Task: estimate the PBE result for Cs$_2$S$_3$ (space group Cmc2$_1$, no. 36).
Answer: atomic volume 37 Å^3/atom
As measured, it has a volume of 34.21 Å³/atom (diffraction).

Q: What does GFN1-xTB (tight binding) give for SnGe (space group R3m, no. 160) (+2% biaxial strain parallel to (0001))?
A: The E(ε) − E(0) is 6.213 meV/atom and the average in-plane normal stress (+ tensile, − compressive) is 1.551 GPa.

Q: What does PBEsol give for fluorite-type PtSn$_2$?
A: The ΔE$_f$ is -0.5 eV atom⁻¹.

Task: estimate the RPBE result for LaBiFe$_2$O$_6$ (space group R3, no. 146).
Answer: calculated minimum vertical band gap 1.050 eV
Experiment gives LaBiFe2O6 (orthorhombic perovskite, Pnma) a band gap of 2.17 eV (ceramic, UV-Vis-NIR diffuse reflectance).

Q: What does optB88-vdW give for ReSTe (space group R3m, no. 160)?
A: The frequency of the lowest Γ-point optical mode (negative values denote imaginary frequencies) is 105.6 cm-1.

Q: What does PBEsol give for Hf$_4$TiN$_5$ (space group I4/mmm, no. 139)?
A: The calculated band gap is 0.0 eV.

Q: What does HSE06 give for rock-salt RbH (space group Fm-3m)?
A: The calculated band gap is 3.6 eV.
When it is measured, the optical gap is 4.91 eV (at an unstated temperature, by optical transmission).

Task: estimate the PET-OMAD-S (machine-learned potential) result for CuZnW2O8 (space group P2).
Answer: frequency of the lowest Γ-point optical mode (negative values denote imaginary frequencies) 88.06 cm-1

Task: estimate the PBE result for NbMoV$_2$O$_8$ (space group Pmmm, no. 47).
Answer: DOS within ~0.4 eV of E$_F$ 0.520 states/eV per atom, spin polarization around the Fermi energy 60.72 % and maximum atom-resolved spin moment 1.264 μ_B

Q: What does WC give for AlN (space group Fm$\bar{3}$m, no. 225) (remark: doubtful: it includes the strain energy of another functional's geometry)?
A: The energy relative to zinc blende is 85.61 meV/atom.

Q: What does LDA give for Sc$_2$LuAlO$_6$ (space group R3, no. 146)?
A: The density ρ is 5.978 g/cm³, the ⟨d$_{NN}$⟩ is 1.965 angstrom, the lattice constant a is 5.219 angstrom, the cell length c is 13.70 angstrom and the ⟨d⟩ from the Lu site to its 6 NNs is 2.222 angstrom.

Task: estimate the PBEsol result for Tl$_2$LiBiCl$_6$ (space group P4/mmm, no. 123).
Answer: atomic volume 29 Å^3/atom

Q: What does PET-OMAD-S (machine-learned potential) give for B6Sb (space group R-3m)?
A: The frequency of the lowest Γ-point optical mode (negative values denote imaginary frequencies) is 159.9 cm-1.

Q: What does rSCAN give for RuCuAl$_4$ (space group P4/mmm, no. 123) (+2% biaxial strain parallel to (001))?
A: The calculated band gap is 0.0 eV.

Q: What does PBEsol give for Cd2AsBr (space group P3m1) (+0.5% biaxial strain in the (0001) plane)?
A: The atomic volume is 31 Å^3/atom.

Q: What does PBE give for FeNiB$_2$ (space group Amm2, no. 38)?
A: The DOS within ~0.2 eV of E$_F$ is 0.383 states/eV per atom, the ⟨v$_F$⟩ is 3.472 10⁵ m/s, the spin polarization around the Fermi energy is 10.09 % and the maximum atom-resolved spin moment is 1.208 μ_B.

Task: estimate the PET-OMAD-S (machine-learned potential) result for GaAlAsSb (space group P3m1, no. 156) (biaxially strained by +2% in the (0001) plane, cell otherwise fixed).
Answer: frequency of the lowest Γ-point optical mode (negative values denote imaginary frequencies) 55.58 cm-1

Task: estimate the PET-MAD-S 1.6+D3(BJ) (machine-learned potential) result for wurtzite CdS (space group P6$_3$mc, no. 186).
Answer: atomic volume 25 Å^3/atom
Measurements on it find a volume of 25.12 Å³/atom (diffraction).

Q: What does PET-OMat-S (machine-learned potential) give for MnNiF$_4$ (space group Cmmm, no. 65) (remark: not the ground state)?
A: The atomic volume is 13 Å^3/atom.

Task: estimate the PBEsol result for NaI (space group Fm$\bar{3}$m, no. 225) (uniaxially strained by -3% along [111]).
Answer: lattice constant a 6.378 angstrom, density ρ 3.841 g/cm³, ⟨d$_{NN}$⟩ 3.189 angstrom, d$_{min}$(I–first shell) 3.189 angstrom, distance from I to its farthest first-shell neighbor 3.189 angstrom and mean transverse strain ε$_{trans}$ 1.023 %
Experiment gives unstrained NaI (Fm-3m) a = 6.46 Å (300 K). Experiment gives unstrained NaI (NaCl structure, Fm-3m) a density of 3.6714 g/cm³ (295 K).

Task: estimate the LDA result for HfWSi$_4$ (space group Amm2, no. 38) (constrained to the TiWSi$_4$ lattice).
Answer: DOS within ~0.2 eV of E$_F$ 0.422 states/eV per atom

Task: estimate the MACE-MPA-0 (machine-learned potential) result for Sc2GaAl3N6 (space group Cm) (-1% uniaxial strain along [100]).
Answer: E(ε) − E(0) 0.656 meV/atom and σ$_{uniaxial}$ (tensile > 0) -2.195 GPa

Task: estimate the r2SCAN result for MgBi (space group P$\bar{6}$m2, no. 187) (-1% biaxial strain parallel to (0001)) (remark: doubtful: it relaxed to a cell whose proportions differ from the given one's by over 8%).
Answer: atomic volume 27 Å^3/atom

Q: What does RPBE give for Ta$_2$O$_5$ (space group Pmm2, no. 25) (+1% biaxial strain parallel to (001))?
A: The electron effective mass m* is 0.56 m₀.